CdZnBe$_2$Se$_3$Te (space group Pmm2, orthorhombic) by SevenNet-l3i5 (machine-learned potential) => bulk modulus B 54 GPa
GeO$_2$ (space group P6$_3$22, hexagonal) by r²SCAN => volume 17.5 Å³/atom [observed: GeO2 (P42/mnm): volume = 9.26 Å³/atom (diffraction)]
NiZr$_2$P(010) slab (space group P2$_1$/m, monoclinic), 7.3 Å thick by GGA-PBE => electronic DOS in a window of about ±0.2 eV centered on the Fermi energy 0.928 states/eV per atom
chalcopyrite MgSiN$_2$(110) slab, 4.9 Å thick by GGA-PBEsol => surface formation energy 2.22 J m-2
ZnCdTe$_2$(010) slab (space group Cm, monoclinic), 11.1 Å thick by GGA-PBE => valence band maximum below the vacuum level 5.18 eV
Zn$_3$HgS$_4$(010) slab (space group Cm, monoclinic), 5.9 Å thick by GGA-PBE => surface formation energy 0.30 J m-2
MnInO$_3$ (space group P6$_3$/mmc, hexagonal), neutral O vacancy defect (4-fold site), 30-atom cell, chemical potentials of the pure elements by GGA-PBE (remark: not the ground state; doubtful: it includes the strain energy of another functional's geometry) => ΔE$_f$ 3.97 eV
Zn$_2$PdPt(110) slab (space group Pmmm, orthorhombic), 8.7 Å thick by GGA-PBEsol => work function 4.95 eV
Ti$_2$SiGe (space group C2/m, monoclinic) by r²SCAN => a-axis lattice constant 5.756 angstrom, b-axis lattice constant 7.529 angstrom, c-axis lattice parameter 2.875 angstrom, lattice parameter β (conventional cell) 101.2 degrees
Zn$_3$CdO$_4$ (space group Amm2, orthorhombic) by GGA-PBEsol (remark: doubtful: the gap is so narrow that the bands may be inverted) => m$_h$* (harmonic average over directions) 0.199 m0
Zn$_2$CdMg$_3$O$_6$ (space group P3m1, trigonal) by GGA-PBEsol => calculated density 5.667 g/cc, average distance from each atom to its closest neighbor 2.136 angstrom, a-axis lattice constant 3.044 angstrom, c-axis lattice parameter 15.04 angstrom, average distance between Mg and its 6 nearest neighbours 2.119 angstrom, average distance between Cd and its 6 nearest neighbours 2.321 angstrom
BiSb3S4Br4 (space group Pm) by r2SCAN+D3(BJ) (remark: doubtful: it includes the strain energy of another functional's geometry) => heat of formation -0.67 eV per atom
3R-MoSSe (space group R3m, rhombohedral), 2D slab, 1-layer slab by HSE (remark: doubtful) => valence band maximum below the vacuum level 5.70 eV
luzonite AlGa3As4 (space group P-43m) by r²SCAN => calculated density 4.885 g/cc, average distance from each atom to its closest neighbor 2.453 angstrom, a-axis lattice constant 5.669 angstrom, average distance between Ga and its 4 nearest neighbours 2.456 angstrom, average distance between Al and its 4 nearest neighbours 2.451 angstrom
PdCoFe$_2$(110) slab (space group P4/mmm, tetragonal), 3.8 Å thick by GGA-PBEsol (remark: doubtful) => spin polarization near E$_F$ -61.66 %
SrCO$_3$(110) slab (space group Pnma, orthorhombic), 8.4 Å thick by GGA-PBE => valence band maximum below the vacuum level 5.31 eV